First-principles data

formula & symmetry & theory & remark & result & experimental value \\
\hline
α-SnSe & - & optB88-vdW, Reuss's bound, as under hydrostatic pressure & - & bulk modulus 27 GPa & bulk modulus 31.1 GPa (alpha-SnSe, GeS type, orthorhombic Pnma, synchrotron powder XRD in DAC) \\
B1 TiC & - & revPBE+D3 & - & bulk modulus 271 GPa & bulk modulus 240 GPa \\
wolframite-type MnMoO$_{4}$ & P2/c, #13 & PBE0 & in its own antiferromagnetic order & net moment 0.00 μB per atom & - \\
orthorhombic KGaSnSe$_{4}$ & I222, #23 & HSEsol & - & calculated band gap 2.69 eV & KGaSnSe4 (β, monoclinic): band gap 1.73 eV (composition K0.996Ga1.038Sn0.963Se4) \\
rhombohedral Tl$_{2}$O & R$\bar{3}$m, #166 & RPBE & it relaxed far from the starting structure & volume 35.5 Å³ per atom & volume 22.51 Å³/atom (diffraction) \\
Ta2AlC MAX phase & P63/mmc & vdW-DF-cx & without LO-TO splitting & top optical phonon 677 cm⁻¹ & - \\
CrBr3 & R-3 & r²SCAN & - & net moment 0.75 μB per atom & saturation moment per atom 0.75 μB (extrapolated to 0 K) \\
scheelite-type SrMoO$_{4}$ & I4$_{1}$/a, #88 & r2SCAN+D4 & - & energy of formation -2.80 eV per atom & formation enthalpy -1559 kJ/mol (tetragonal) \\
orthorhombic Ag$_{2}$GeS$_{3}$ & Cmc2$_{1}$, #36 & r²SCAN & - & calculated band gap 0.92 eV & band gap 2.04 eV (powder, UV-vis diffuse reflectance) \\
orthorhombic TlPbI$_{3}$ & Cmcm, #63 & r²SCAN & - & volume 42.2 Å³ per atom & volume 40.81 Å³/atom (diffraction) \\
body-centered tetragonal In & - & r2SCANh & - & lattice constant a 3.279 Å; lattice constant c 4.849 Å & a = 3.25, c = 4.95 Å (A6, body-centred tetragonal cell) \\
cubic AlV$_{4}$S$_{8}$ & F$\bar{4}$3m, #216 & HSE06+D3 & - & calculated least direct gap 1.53 eV & - \\
monoclinic Na$_{2}$In$_{2}$GeSe$_{6}$ & Cc, #9 & HSE06 & - & volume 29.8 Å³ per atom & volume 28.33 Å³/atom (293 K, diffraction) \\
chalcopyrite CuFeS$_{2}$ & - & r²SCAN & - & lattice constant a 5.262 Å; lattice constant c 10.398 Å & a = 5.27, c = 10.39 Å (E1_1 type) \\
orthorhombic Cr$_{3}$C$_{2}$ & - & MS2 & - & lattice constant a 5.537 Å; lattice constant b 2.795 Å; lattice constant c 11.400 Å & a = 5.54, b = 2.833, c = 11.494 Å (diffraction, on the paper's own axes) \\
beta-Ga2O3 & C2/m & PBE0 & of the electrons alone, at long wavelengths & refractive index 1.89; birefringence 0.0371 & refractive index 1.95 (β, at 589 nm) \\
orthorhombic YFeO$_{3}$ & - & PBE0 & - & lattice constant a 5.582 Å; lattice constant b 7.607 Å; lattice constant c 5.274 Å & a = 5.603, b = 7.641, c = 5.296 Å (powder XRD, on the paper's own axes) \\
cubic NaBa$_{4}$Sb$_{3}$O$_{12}$ & Im$\bar{3}$m, #229 & revPBE & of the electrons alone, at long wavelengths & refractive index 2.10; birefringence 0.000 & - \\
monoclinic FeTe$_{2}$O$_{5}$Br & P2$_{1}$/c, #14 & PBE & - & energy of formation -0.96 eV per atom & - \\
antifluorite Rb$_{2}$O & - & B3LYP & - & energy of formation -1.00 eV per atom & formation enthalpy -339 kJ/mol (298 K) \\
beta-MgMoO4 & C2/m & r²SCAN & - & cohesive energy 5.60 eV per atom & - \\
cubic perovskite CsCaCl$_{3}$ & Pm$\bar{3}$m, #221 & PBE & - & volume 32.6 Å³ per atom & - \\
L12 ScAl$_{3}$ & - & r2SCAN+D3 & - & bulk modulus 98 GPa & bulk modulus 91.5 GPa (L12 ordered cubic, 298 K) \\
diaoyudaoite (NaAl$_{11}$O$_{17}$) & - & r2SCAN0 & - & isotropic shear modulus 78.8 GPa; isotropic Young's modulus 206 GPa; isotropic Poisson's ratio 0.305; elastic constant C11 368 GPa; elastic constant C12 142 GPa; elastic constant C13 73.6 GPa & Young's modulus 210 GPa (beta alumina, ceramic, nominal composition), Poisson's ratio 0.25 (β-Al2O3), C11 351 GPa (beta alumina, single crystal, optical interferometry), C12 143 GPa (beta alumina, single crystal, inelastic neutron scattering) \\